* TbLu₃Br₆ (space group C2/m): r²SCAN+rVV10 bulk modulus 21 GPa
* Mg₃W₂Mo₂N₈H₂ (space group P3̄m1): r²SCAN+rVV10 bulk modulus 169 GPa
* Ni12Si3As (space group Im-3m): r²SCAN bulk modulus 231 GPa
* Ca₂HgGa (space group Fm3̄m): r²SCAN bulk modulus 42 GPa
* Ni12Ga4B (space group P4/mmm): GGA-PBEsol bulk modulus 208 GPa
* KLa4SiTe4 (space group R-3m): r²SCAN bulk modulus 40 GPa
* K8Zn11GeS16 (space group C2): r²SCAN bulk modulus 30 GPa
* Be3N4Te (space group I-42m): r²SCAN bulk modulus 186 GPa
* Y₇SbI₂₄ (space group R3): r²SCAN+rVV10 bulk modulus 12 GPa
* RuIr (space group R3̄m): r²SCAN bulk modulus 359 GPa
* Mo₂Ni₂₁B₆ (space group Fm3̄m): r²SCAN bulk modulus 262 GPa
* TlCu2O4 (space group I41/a): r²SCAN+U+rVV10 bulk modulus 162 GPa
* CuNbMo2Se6 (space group P63/mcm): r²SCAN+rVV10 bulk modulus 83 GPa
* calcium hexafluorosilicate (space group P6₃/m): r²SCAN bulk modulus 20 GPa
* Hf₂TaW₂C₅ (space group P3m1): r²SCAN bulk modulus 320 GPa
* LiMg₇GeV₁₅O₃₂ (space group P1): r²SCAN+U bulk modulus 169 GPa
* Li₃RaBa₂Y₂BiO₉ (space group C222₁): r²SCAN bulk modulus 92 GPa
* MnGa (space group R-3m): r²SCAN bulk modulus 82 GPa
* Zr₂ReAl₃ (space group P6₃/mmc): r²SCAN bulk modulus 152 GPa
* delta-tungsten mononitride (space group P6̄m2): r²SCAN bulk modulus 402 GPa; vs experiment: bulk modulus = 342 GPa (powder, hydrostatic volume compression)
* LiBeSb (space group P6₃mc): r²SCAN bulk modulus 58 GPa
* MgSi(BO₃)₂ (space group R3̄): r²SCAN bulk modulus 179 GPa
* ZnIn6Al2SnN10 (space group P21): r²SCAN bulk modulus 155 GPa
* Zr₃In₂C₂ (space group P3̄m1): r²SCAN bulk modulus 122 GPa